Q: What does QSGW give for CaC2O2N2 (R3c)?
A: The calculated bandgap is 7.35 eV.

Task: estimate the HSE06 hybrid DFT result for tetragonal AgCuHgS₄Si (#82).
Answer: calculated bandgap 1.46 eV

Task: estimate the HSE06 hybrid DFT result for rhombohedral Bi₂Sb₂Se₃Te₃ (#160).
Answer: calculated bandgap 0.54 eV

Q: What does evGW0 give for hexagonal caesium magnesium chloride (CsMgCl₃) (#194)?
A: The calculated bandgap is 8.95 eV.
When it is measured, the band gap is 8.5 eV.

Q: What does HSE06 hybrid DFT give for PbCl2-type tin dichloride?
A: The calculated bandgap is 3.91 eV.
Experimentally, SnCl2 (Pnma) has a band gap of 3.9 eV (300 K, diffuse reflectance).

Q: What does HSE06 hybrid DFT give for orthorhombic GaKSb₄ (#62)?
A: The calculated bandgap is 0.77 eV.

Q: What does HSE06 hybrid DFT give for cubic BeHg₃Te₄ (#215)?
A: The calculated bandgap is 0.93 eV.

Q: What does HSE06+D3 give for DyBiTe3 (R3m) (remark: 4f levels left out)?
A: The calculated bandgap is 1.10 eV.

Q: What does HSE06 hybrid DFT give for monoclinic Gd₄S₁₂Si₃ (#14)?
A: The calculated bandgap is 3.22 eV.

Task: estimate the DD-RSH-CAM with spin-orbit coupling result for orthorhombic Hf₂O₇Sr₃ (#68).
Answer: calculated bandgap 6.96 eV

Task: estimate the HSEsol result for hexagonal barium cobalt orthosilicate (BaCoSiO₄) (#173).
Answer: calculated bandgap 4.27 eV

Task: estimate the r2SCAN meta-GGA result for Ti2FeSi2 (C2/m).
Answer: calculated bandgap 0.00 eV